Computed values

crystal & space group & case & experiment & method & result \\
\hline
wurtzite InP & P6$_{3}$mc, No. 186 & - & InP (F-43m): Knoop hardness = 4.51 GPa, longitudinal speed of sound = 5.13 km/s; InP (zincblende, F-43m): Poisson's ratio = 0.369 (300 K, stress and strain within {111} plane; derived from measured elastic constants, ultrasonic wave velocity), transverse speed of sound = 3.103 km/s (300 K, one of two shear modes) & PBE & elastic stiffness coefficient c$_{33}$ 118.4 GPa; elastic stiffness coefficient c$_{44}$ 25.76 GPa; Poisson's ratio ν$_{H}$ in the Hill approximation 0.279; estimated Vickers hardness (empirical correlation) 4.644 GPa; longitudinal acoustic velocity (polycrystalline average) 4.682 km s⁻¹; polycrystalline shear wave velocity 2.594 km s⁻¹ \\
CdHg$_{3}$Zn$_{2}$S$_{6}$ & P3m1, No. 156 & - & - & PBE & elastic stiffness coefficient c$_{33}$ 102.5 GPa; elastic stiffness coefficient c$_{44}$ 17.21 GPa; Poisson's ratio ν$_{H}$ in the Hill approximation 0.347; longitudinal acoustic velocity (polycrystalline average) 3.703 km s⁻¹; polycrystalline shear wave velocity 1.792 km s⁻¹; Debye temperature from elastic constants 206.5 K \\
KBiTe$_{2}$ & R$\bar{3}$m, No. 166 & at the lattice parameters of TlBiTe$_{2}$ & - & PW91 & elastic stiffness coefficient c$_{33}$ 41.33 GPa; elastic stiffness coefficient c$_{44}$ 22.54 GPa; Poisson's ratio ν$_{H}$ in the Hill approximation 0.287; longitudinal acoustic velocity (polycrystalline average) 3.016 km s⁻¹; polycrystalline shear wave velocity 1.649 km s⁻¹; Debye temperature from elastic constants 165.5 K \\
GaN & P$\bar{6}$m2, No. 187 & - & - & optB88-vdW & elastic stiffness coefficient c$_{33}$ 29.55 GPa; elastic stiffness coefficient c$_{44}$ 14.70 GPa \\
Zn2SSe & P4/mmm & - & - & PW91 & elastic stiffness coefficient c$_{33}$ 139.7 GPa; elastic stiffness coefficient c$_{44}$ 42.82 GPa \\
BaMg4Si3 & P4/mmm & - & - & r2SCAN+rVV10 & elastic stiffness coefficient c$_{33}$ 109.7 GPa; elastic stiffness coefficient c$_{44}$ 52.24 GPa; Poisson's ratio ν$_{H}$ in the Hill approximation 0.168; longitudinal acoustic velocity (polycrystalline average) 6.426 km s⁻¹; polycrystalline shear wave velocity 4.058 km s⁻¹; Debye temperature from elastic constants 469.9 K \\
Ba$_{2}$BiNbO$_{6}$ & P4/mmm, No. 123 & - & - & PBE & elastic stiffness coefficient c$_{33}$ 208.8 GPa; elastic stiffness coefficient c$_{44}$ 41.14 GPa \\
CsGeCl$_{3}$ & R3m, No. 160 & - & - & PBEsol & elastic stiffness coefficient c$_{33}$ 22.03 GPa; elastic stiffness coefficient c$_{44}$ 13.40 GPa; Poisson's ratio ν$_{H}$ in the Hill approximation 0.194; longitudinal acoustic velocity (polycrystalline average) 2.790 km s⁻¹; polycrystalline shear wave velocity 1.719 km s⁻¹; Debye temperature from elastic constants 182.8 K \\
LaZnSbO & P4/nmm, No. 129 & - & - & r2SCAN & elastic stiffness coefficient c$_{33}$ 84.13 GPa; elastic stiffness coefficient c$_{44}$ 2.57 GPa; Poisson's ratio ν$_{H}$ in the Hill approximation 0.389; longitudinal acoustic velocity (polycrystalline average) 3.629 km s⁻¹; polycrystalline shear wave velocity 1.550 km s⁻¹; Debye temperature from elastic constants 187.7 K \\
tetragonal HfO$_{2}$ & - & - & HfO2 (phase not stated): Poisson's ratio = 0.2 & AM05 & elastic stiffness coefficient c$_{33}$ 335.2 GPa; elastic stiffness coefficient c$_{44}$ 24.26 GPa; Poisson's ratio ν$_{H}$ in the Hill approximation 0.345 \\
Sc$_{2}$Te$_{3}$ & R$\bar{3}$m, No. 166 & - & - & PBE+D3(BJ) & elastic stiffness coefficient c$_{33}$ 55.05 GPa; elastic stiffness coefficient c$_{44}$ 18.25 GPa; Poisson's ratio ν$_{H}$ in the Hill approximation 0.229; longitudinal acoustic velocity (polycrystalline average) 3.395 km s⁻¹; polycrystalline shear wave velocity 2.013 km s⁻¹; Debye temperature from elastic constants 217.5 K \\
β-InSe & P63/mmc & - & - & PBE+D3(BJ) & elastic stiffness coefficient c$_{33}$ 36.33 GPa; elastic stiffness coefficient c$_{44}$ 8.27 GPa; Poisson's ratio ν$_{H}$ in the Hill approximation 0.277 \\
AuBr & P4$_{2}$/ncm, No. 138 & - & - & rev-vdW-DF2 & elastic stiffness coefficient c$_{33}$ 20.74 GPa; elastic stiffness coefficient c$_{44}$ 8.03 GPa; Poisson's ratio ν$_{H}$ in the Hill approximation 0.318 \\
MgGeO$_{3}$ ilmenite & - & - & longitudinal speed of sound = 7.97 km/s (ilmenite structure, polycrystal), transverse speed of sound = 4.21 km/s (ilmenite structure, polycrystal) & LDA & elastic stiffness coefficient c$_{33}$ 309.1 GPa; elastic stiffness coefficient c$_{44}$ 93.37 GPa; Poisson's ratio ν$_{H}$ in the Hill approximation 0.264; longitudinal acoustic velocity (polycrystalline average) 8.100 km s⁻¹; polycrystalline shear wave velocity 4.584 km s⁻¹; Debye temperature from elastic constants 717.3 K \\
Ba$_{2}$PbTiO$_{6}$ & P4mm, No. 99 & - & - & PBE & elastic stiffness coefficient c$_{33}$ 123.4 GPa; elastic stiffness coefficient c$_{44}$ 64.62 GPa \\
CaAs2O6 & P-31m & - & - & r2SCAN & elastic stiffness coefficient c$_{33}$ 161.0 GPa; elastic stiffness coefficient c$_{44}$ 56.08 GPa; Poisson's ratio ν$_{H}$ in the Hill approximation 0.266; longitudinal acoustic velocity (polycrystalline average) 7.163 km s⁻¹; polycrystalline shear wave velocity 4.046 km s⁻¹; Debye temperature from elastic constants 593.1 K \\